{"compound": "monoclinic Al8As7Sb", "space_group": "Pm", "system": "+2.4% uniaxial strain along [010], other dimensions held", "method": "r2SCAN", "mean nearest-neighbor separation [angstrom]": 2.482, "distance from antimony to the closest atom in its first coordination shell [angstrom]": 2.618, "longest Sb–neighbour distance in the first coordination sphere [angstrom]": 2.649}
{"compound": "γ-CuI", "space_group": "F-43m", "method": "MACE-MPA-0 (machine-learned potential)", "volume per atom [Å³ per atom]": 28, "expt.": "volume = 27.74 Å³/atom (diffraction)"}
{"compound": "trigonal PdCu2", "space_group": "P-3m1", "method": "SevenNet-l3i5 (machine-learned potential)", "volume per atom [Å³ per atom]": 13}
{"compound": "orthorhombic HfVRe", "space_group": "Imma", "system": "+3% shear strain between [001] and [100]", "method": "PET-MAD-S 1.6 (machine-learned potential)", "total energy per atom referenced to zero strain [meV/atom]": 2.863, "shear stress [GPa]": 1.889}
{"compound": "MoReS3Se", "space_group": "P3m1", "system": "+1% biaxial strain in the (0001) plane", "method": "rev-vdW-DF2", "calculated VBM–CBM gap [eV]": 0.0}
{"compound": "orthorhombic InGa2As3", "space_group": "Imm2", "system": "at 1 GPa", "method": "PET-MAD-S 1.6 (machine-learned potential)", "G_Hill [GPa]": 35.17, "Young's modulus (Voigt–Reuss–Hill average) [GPa]": 89.10, "Poisson's ratio (Hill)": 0.267, "polycrystalline longitudinal elastic wave velocity v_l [km/s]": 4.494, "v_t (polycrystal) [km/s]": 2.534, "θ_D^el [K]": 290.1}
{"compound": "RuSi2", "space_group": "Fm-3m", "system": "on the lattice of NiSi2", "method": "PBE", "DOS within ~0.2 eV of E_F [states/eV per atom]": 0.636, "⟨v_F⟩ [10⁵ m/s]": 6.351}
{"compound": "monoclinic NbGeO4", "space_group": "P2/c", "method": "MACE-MPA-0 (machine-learned potential)", "minimum optical phonon frequency ω_min at the Γ point (imaginary modes negative) [cm⁻¹]": -69.50}
{"compound": "Rh2O3(III)-type indium oxide", "method": "PBE", "volume per atom [Å³ per atom]": 13, "expt.": "In2O3 (R-3c): volume = 12.61 Å³/atom (diffraction)"}
{"compound": "rhombohedral SiC (silicon carbide)", "space_group": "R-3m", "system": "+1.6% uniaxial strain along [11-20]", "method": "AM05", "remark": "without LO-TO splitting", "top zone-centre optical mode [cm⁻¹]": 931, "expt.": "unstrained SiC (3C (zinc blende), F-43m): highest zone-centre phonon = 797.5 cm⁻¹ (292 K, FTIR reflectance)"}
{"compound": "CsCl-type MnPd", "system": "+1.5% biaxial strain in the (001) plane", "method": "PBEsol", "DOS within ~0.4 eV of E_F [states/eV per atom]": 0.577, "total energy per atom referenced to zero strain [meV/atom]": -6.071, "mean biaxial stress (tension positive) [GPa]": -2.088}
{"compound": "trigonal Pb2GeTe3", "space_group": "P3m1", "method": "SevenNet-0 (machine-learned potential)", "remark": "doubtful", "ΔE_f [eV per atom]": -0.3}
{"compound": "orthorhombic Ti3SiO8", "space_group": "Cmmm", "method": "PBEsol", "longest O–neighbour distance in the first coordination sphere [angstrom]": 1.978}
{"compound": "hexagonal Cs2Se (cesium selenide)", "space_group": "P63/mmc", "system": "at 2 GPa", "method": "rVV10", "orientationally averaged effective hole mass (harmonic average) [m_0]": 0.749}
{"compound": "ZrSeTe", "system": "two-dimensional (2D) nanosheet", "method": "LDA", "remark": "doubtful: it includes the strain energy of another functional's geometry", "ΔE_f [eV per atom]": -0.9}
{"compound": "1T-niobium diselenide", "system": "-0.5% biaxial strain in the (0001) plane", "method": "r2SCAN+rVV10", "calculated VBM–CBM gap [eV]": 0.0, "expt.": "unstrained NbSe2 (P63/mmc): band gap = 0 eV (a metal, no gap)"}
{"compound": "tetragonal MgAl2ZrO6", "space_group": "P4/mmm", "method": "PBE", "average electron effective mass [m_0]": 0.68}
{"compound": "cubic Zr6CoZn", "space_group": "Pm-3", "method": "PBEsol", "DOS within ~0.2 eV of E_F [states/eV per atom]": 1.401}
{"compound": "trigonal TiSnSi2O8", "space_group": "P3", "system": "P3 order with 88% unlike pairs", "method": "HSE06", "calculated VBM–CBM gap [eV]": 4.7}
{"compound": "hexagonal WSTe", "space_group": "P-6m2", "system": "at 6 GPa", "method": "LDA", "volume per atom [Å³ per atom]": 19}
{"compound": "rhombohedral Cs3Rb5O4", "space_group": "R3m", "method": "PBEsol", "remark": "doubtful", "orientationally averaged effective hole mass (harmonic average) [m_0]": 5.469}
{"compound": "hexagonal TaMoS4", "space_group": "P-6m2", "system": "+0.5% biaxial strain in the (0001) plane", "method": "PBE+D3(BJ)", "unit cell dimension a [angstrom]": 3.244, "c lattice constant [angstrom]": 11.99, "crystal density [g/cm^3]": 6.154, "mean nearest-neighbor separation [angstrom]": 2.437, "distance from molybdenum to the closest atom in its first coordination shell [angstrom]": 2.420, "longest Mo–neighbour distance in the first coordination sphere [angstrom]": 2.420}
{"compound": "tetragonal KLaBi", "space_group": "I4/mmm", "system": "+2.25% shear strain between [001] and [100]", "method": "PBE+D4", "DOS within ~0.2 eV of E_F [states/eV per atom]": 0.668}
{"compound": "cubic strontium molybdate(IV)", "method": "PET-OMAD-S (machine-learned potential)", "volume per atom [Å³ per atom]": 12}
{"compound": "Y2AlBN4", "space_group": "Cm", "method": "PBE0@PBE", "calculated VBM–CBM gap [eV]": 3.6}
{"compound": "monoclinic ZrTi5N6", "space_group": "C2/m", "system": "+2% biaxial strain in the (001) plane, other dimensions held", "method": "r2SCAN", "mean nearest-neighbor separation [angstrom]": 2.132, "distance from nitrogen to the closest atom in its first coordination shell [angstrom]": 2.101, "longest N–neighbour distance in the first coordination sphere [angstrom]": 2.235}
{"compound": "monoclinic MnZnAl4Te8", "space_group": "C2", "system": "+1% biaxial strain in the (001) plane", "method": "PBEsol", "calculated VBM–CBM gap [eV]": 0.5}
{"compound": "AuAlSSe", "space_group": "Cc", "method": "PBEsol", "average electron effective mass [m_0]": 0.36}
{"compound": "Pd (palladium)", "system": "+0.5% uniaxial strain along [111]", "method": "GFN1-xTB (tight binding)", "total energy per atom referenced to zero strain [meV/atom]": 0.076, "uniaxial stress (tension positive) [GPa]": 0.321}
{"compound": "zinc-blende InAs", "space_group": "F-43m", "system": "-1% biaxial strain in the (001) plane", "method": "GFN1-xTB (tight binding)", "volume per atom [Å³ per atom]": 28, "expt.": "unstrained InAs (F-43m): volume = 27.79 Å³/atom (diffraction)"}
{"compound": "monoclinic Ta5VC6", "space_group": "C2/m", "method": "PET-OMat-S (machine-learned potential)", "ΔE_f [eV per atom]": -0.6}
{"compound": "hexagonal WMoS2Se2", "space_group": "P-6m2", "system": "-1.5% biaxial strain in the (0001) plane", "method": "LDA", "volume per atom [Å³ per atom]": 18}